Calculated properties

In experiments on TiO2 (rutile, P42/mnm), the mean surface energy is 2.2 J/m² (calorimetry). With PBEsol, we obtain for the (100) face of rutile (TiO2) (thickness t = 6.9 Å) a surface energy σ of 0.92 J/m².
With r2SCAN, we obtain for a neutral Pt vacancy in B19 TiPt (Pmma) (32-atom cell, Ti-rich) an E_f of 1.24 eV.
With r2SCAN, we obtain for the (10-10) face of MgSiP2 (R-3m) (thickness t = 7.1 Å) (remark: doubtful: it includes the strain energy of another functional's geometry) a surface energy σ of 0.85 J/m².
Calculations on Hf2SSe3 (P-3m1) with r²SCAN+D3(BJ) yield an average electron effective mass of 0.48 m₀.
Calculations on InGaSSe (P-6m2) with HSE06 yield a theoretical largest spacing between adjacent energy levels near the Fermi level of 1.602 eV and a theoretical HOMO-LUMO energy gap ΔE_HL of 1.602 eV.
Calculations on a neutral Se vacancy (site 1 of 4) in NbW3Se8 (Pmm2) (24-atom cell, from the pure elements) with r²SCAN+rVV10 (remark: doubtful: it includes the strain energy of another functional's geometry) yield an E_f of 3.54 eV.
Calculations on In6Se3TeS2 (Cm) with r²SCAN+rVV10 yield a hole conductivity effective mass (directional harmonic mean) of 0.261 m₀ and a highest zone-center phonon frequency of the computed cell of 289.0 1/cm.
With MACE-MPA-0 (machine-learned potential), we obtain for RbAlO2 (Pna21) an E_f of -2.68 eV per atom.
With PBE+D3(BJ), we obtain for neutral Se_S (site 4 of 5) in W4MoS5Se5 (Cm) (30-atom supercell, referenced to the pure elements) an E_f of 0.58 eV.
With PBE, we obtain for HfZr2N3 (P-3m1) an electronic DOS in a window of about ±0.4 eV centered on the Fermi energy of 0.319 states/eV per atom.
Calculations on YScGaAlN4 (P2/m) with PET-OMAD-S (machine-learned potential) yield a mean atomic volume of 11.3 A^3/atom.
With PET-MAD-S 1.6 (machine-learned potential), we obtain for In6Ga4P6Sb3As (Pm) a bulk modulus B_0 of 59 GPa.
Calculations on a neutral Mo-on-Te antisite (next to 3 Mo) in WMoS2Te2 (P3m1) (24-atom cell) with LDA yield a net spin magnetization integrated over the cell of 2 μB and a largest on-site spin moment of 1.026 μB.
With MACE-MPA-0 (machine-learned potential), we obtain for Na2TaNbO6 (P4mm) an E_f of -2.68 eV per atom.
Calculations on the (100) face of CrFeAs (P4/nmm) (thickness t = 5.4 Å) with PBEsol (remark: doubtful) yield a WF of 4.53 eV.
Calculations on a sheet of GeBiSbTe4 (R3m) (1 layer) with rev-vdW-DF2 (remark: doubtful) yield a valence band maximum below the vacuum level of 4.84 eV.
With r2SCAN, we obtain for a neutral Ta vacancy in VTaNbC3 (P-1) (24-atom cell) an electronic DOS in a window of about ±0.4 eV centered on the Fermi energy of 0.333 states/eV per atom.
Calculations on CeNi2As2 (I4/mmm) with PBEsol yield a lattice parameter a of 4.007 Å, a cell parameter along the c axis of 10.01 Å, a D_calc of 8.417 g cm⁻³, an average nearest-neighbor distance of 2.491 Å and a minimum nearest-neighbour distance of 2.334 Å.
Calculations on a neutral Ag interstitial in Ag3IBr2 (P-3m1) (24-atom cell, from the pure elements) with PBEsol (remark: doubtful: it includes the strain energy of another functional's geometry) yield an E_f of 1.00 eV.
With PBE, we obtain for Al_Ge in SnGeO4 (Cmmm) (1/4 substitution) (remark: doubtful: it includes the strain energy of another functional's geometry) a ΔE_sub of -2.31 eV.
With WC, we obtain for the (100) face of epsilon-Ag3Sn (thickness t = 9.8 Å) (remark: doubtful: it includes the strain energy of another functional's geometry) a surface energy σ of 0.78 J/m².
Calculations on the (010) face of AgInSn (Amm2) (thickness t = 3.5 Å) with PBE (remark: doubtful: it includes the strain energy of another functional's geometry) yield a surface energy σ of 0.44 J/m².
With r²SCAN+rVV10, we obtain for a (100) film of CoAl6 (about 9 Å thick ({310} on the underlying cubic axes)) a WF of 4.21 eV.
With PBEsol, we obtain for the (100) face of TaV (Cmmm) (thickness t = 9.6 Å) a WF of 3.79 eV.
Calculations on the (11-20) surface of MgZn3S2Se2 (P3m1) (8.0 Å film) with r²SCAN+D3(BJ)-ATM yield a valence band maximum below the vacuum level of 6.26 eV.
With PBEsol, we obtain for Cu2InAlO4 (P-3m1) (remark: doubtful) a static dielectric constant of 9.6.
Experiment gives Ta (bcc, Im-3m) a mean surface energy of 2.8 J/m². Calculations on the (111) face of α-Ta (thickness t = 4.7 Å) with PBEsol yield a surface energy σ of 3.02 J/m².
With PET-MAD-S 1.6 (machine-learned potential), we obtain for the (100) face of HfTiSi2 (Pmn2_1) (thickness t = 7.4 Å) a surface energy σ of 2.03 J/m².
Measurements on Sr (Fm-3m) find a volume of 56.32 Å³/atom (diffraction). With r2SCAN, we obtain for bcc Sr a mean atomic volume of 55.5 A^3/atom.
Calculations on In4AlGa3S2Se6 (P3m1) with PET-OMat-S+D3(BJ) (machine-learned potential) (remark: doubtful: the cell and its end members may not have kept one structure) yield a mixing enthalpy with respect to P3m1 In2Ga2SSe3 and P3m1 In2Al2SSe3 of -5.006 meV/atom.
Calculations on the (001) surface of BaCuO2 (Cmcm) (6.0 Å film) with PBEsol yield a theoretical electronic band gap of 0.00 eV.
Calculations on LaNiZnSi (Cmmm) with PBEsol yield an electronic DOS in a window of about ±0.2 eV centered on the Fermi energy of 0.777 states/eV per atom.